Simulation summary

Task: estimate the optB86b-vdW result for half-Heusler ErPdSb.
Answer: shear modulus of a randomly oriented polycrystal 46.9 GPa, polycrystalline Young's modulus E 122 GPa, aggregate Poisson's ratio 0.295, C11 154 GPa, C12 70.8 GPa and C13 70.8 GPa
In the lab, it shows a Young's modulus of 123 GPa (half-Heusler, polycrystal, spark plasma sintered, PEM).

Task: estimate the r²SCAN+rVV10 result for CuSiO3·H2O (space group R-3).
Answer: atomic volume 9.8 Å3/atom
In experiments on it, the volume is 9.99 Å³/atom (diffraction).

Q: What does rVV10 give for corundum-type vanadium trioxide?
A: The site-resolved spin magnetic moment of V is 1.16 μB.
In the lab, it shows an ordered moment of 1.2 μB (for V).

Task: estimate the optB86b-vdW result for rock-salt calcium monoselenide (space group Fm-3m).
Answer: unit-cell edge length a 5.899 Å
Experimentally, it has a = 5.91 Å (rocksalt).

Q: What does AM05 give for CoGa2O4 (cobalt gallate) (space group Imma) (remark: in its own antiferromagnetic order)?
A: The magnetic moment per atom is 0.00 μ_B/atom.

Task: estimate the DFT (PBE) result for orthorhombic PdSe2 (space group Pbca) (remark: the highest polar mode's).
Answer: TO phonon frequency at Γ 245 cm^-1

Q: What does HSEsol give for CdCl2-type nickel dichloride?
A: The static relative permittivity is 4.8.

Q: What does PBE0 give for CoS2 (cobalt disulphide) (space group Pa-3)?
A: The site-resolved spin magnetic moment of Co is 1.03 μB.
Experimentally, CoS2 (Pa-3) has an ordered moment of 0.9 μB (pyrite, for Co, 2 K).

Task: estimate the PBE+U result for Fe2SiO4 (space group Pnma) (remark: in its own antiferromagnetic order).
Answer: magnetic moment per atom 0.00 μ_B/atom

Q: What does LAK give for grossite CA2?
A: The atomic volume is 12.5 Å3/atom.
As measured, CaAl4O7 (C2/c) has a volume of 12.40 Å³/atom (diffraction).

Task: estimate the revPBE+D3 result for tetragonal bismuthyl chloride.
Answer: atomic volume 18.5 Å3/atom
As measured, it has a volume of 18.52 Å³/atom (diffraction).

Q: What does r2SCAN meta-GGA give for CaBi2 (space group Cmcm)?
A: The atomic volume is 31.3 Å3/atom.
Experimentally, it has a volume of 30.82 Å³/atom (diffraction).

Task: estimate the r2SCAN meta-GGA result for LiGdF4 (space group I41/a).
Answer: unit-cell edge length a 5.206 Å and c-axis lattice parameter 10.952 Å

Q: What does r2SCAN meta-GGA give for TaCl5 (tantalum(V) chloride) (space group C2/m)?
A: The unit-cell edge length a is 19.001 Å, the lattice parameter b is 18.079 Å, the c-axis lattice parameter is 6.048 Å and the β is 90.62 degrees.

Q: What does BEEF-vdW give for tetragonal dimanganese antimonide?
A: The magnetic moment per atom is 0.35 μ_B/atom.
Experiment gives it a saturation moment per atom of 0.624 μB.

Task: estimate the BLYP result for millerite (nickel monosulfide) (space group R3m).
Answer: site-resolved spin magnetic moment of Ni 0.00 μB
In the lab, NiS (P63/mmc) shows an ordered moment of 1.5 μB (for Ni, just below the first-order magnetic transition).

Task: estimate the DFT (PBE) result for cotunnite-type SrH2 (space group Pnma).
Answer: unit-cell edge length a 6.365 Å, lattice parameter b 3.861 Å and c-axis lattice parameter 7.297 Å
Experiment gives it a = 6.361, b = 3.857, c = 7.303 Å (293 K, diffraction, on the paper's own axes).

Q: What does r²SCAN0 give for Cs3As (caesium arsenide) (space group P6_3cm) (geometry optimized at the r²SCAN+rVV10 level)?
A: The theoretical band gap E_g is 1.42 eV.

Q: What does revTPSS give for CsCl-type AgLa?
A: The bulk modulus B_0 is 56 GPa.
Experiment gives AgLa (Pm-3m) a bulk modulus of 48.9 GPa (270 K, from measured elastic constants).

Task: estimate the B3LYP, Reuss's bound, as under hydrostatic pressure result for H62Mg48O147Si34 (space group Pm).
Answer: bulk modulus B_0 47 GPa

Task: estimate the HSE06+D3 result for Na2W2O7 (disodium ditungstate) (space group Cmce) (remark: D3 may have made this false).
Answer: formation energy -2.13 eV per atom
Experimentally, Na2W2O7 (Cmce) has a formation enthalpy of -2401 kJ/mol.

Q: What does PBE+U give for Fe2LuO4 (space group R-3m)?
A: The atomic volume is 12.7 Å3/atom.
In the lab, Fe2LuO4 (R-3m) shows a volume of 12.34 Å³/atom (diffraction).

Task: estimate the PBEsol with ACBN0's U's result for ClNa3O4W (space group P4/nmm) (with r2SCAN cell and atomic positions).
Answer: theoretical band gap E_g 5.68 eV

Q: What does r²SCAN+D4 give for cubic yttrium(III) oxide (space group Ia-3)?
A: The bulk modulus B_0 is 151 GPa.
In experiments on it, the bulk modulus is 147 GPa (C-type cubic bixbyite, powder, high-pressure XRD).